Calculated properties

Task: estimate the HSE result for rhombohedral MgIn₂SnO₆ (space group R3, No. 146).
Answer: atomic volume 11.9 Å³ per atom

Task: estimate the r2SCAN+rVV10 result for monoclinic Cs₂TlP₇ (space group Cc, No. 9).
Answer: atomic volume 30.9 Å³ per atom

As measured, CoSi2 (Fm-3m) has a volume of 12.87 Å³/atom (diffraction).
Task: estimate the r²SCAN result for fluorite-type cobalt disilicide.
Answer: atomic volume 12.5 Å³ per atom

Q: What does r²SCAN give for rhombohedral HfNb₃O₆ (space group R3̄, No. 148)?
A: The atomic volume is 14.0 Å³ per atom.

In the lab, CaGeO3 (Pnma) shows a volume of 10.32 Å³/atom (diffraction).
Q: What does r²SCAN give for orthorhombic calcium metagermanate (space group Imma, No. 74)?
A: The atomic volume is 10.4 Å³ per atom.

Task: estimate the r²SCAN result for monoclinic Ti₂Ta₂O₉ (space group C2/m, No. 12).
Answer: atomic volume 12.5 Å³ per atom

Task: estimate the r²SCAN result for rhombohedral MgPdO₃ (space group R3̄, No. 148).
Answer: atomic volume 10.5 Å³ per atom

Q: What does r²SCAN give for Hf5AlSi2 (space group I4/mcm)?
A: The atomic volume is 18.9 Å³ per atom.

Q: What does r²SCAN give for monoclinic Ba₆IrAu (space group C2, No. 5)?
A: The atomic volume is 52.7 Å³ per atom.

Q: What does r²SCAN give for Fe2Ga2AlN5 (space group I-4m2)?
A: The atomic volume is 11.1 Å³ per atom.

Q: What does HSE06+D3 give for rhombohedral cadmium metastannate?
A: The atomic volume is 12.7 Å³ per atom.

Task: estimate the r²SCAN result for hexagonal PrCuIn (space group P6̄2m, No. 189).
Answer: atomic volume 22.9 Å³ per atom

Task: estimate the r2SCAN+U result for monoclinic Mg₃WO₆ (space group Pc, No. 7).
Answer: atomic volume 10.2 Å³ per atom

Q: What does r2SCAN+U give for rhombohedral Mg₃VO₄ (space group R3̄m, No. 166)?
A: The atomic volume is 9.5 Å³ per atom.

Task: estimate the r²SCAN result for trigonal GdYCu₂O₄ (space group P3̄m1, No. 164).
Answer: atomic volume 15.7 Å³ per atom

Q: What does r²SCAN give for tetragonal BaLaAg₂O₄ (space group P4/mmm, No. 123)?
A: The atomic volume is 16.0 Å³ per atom.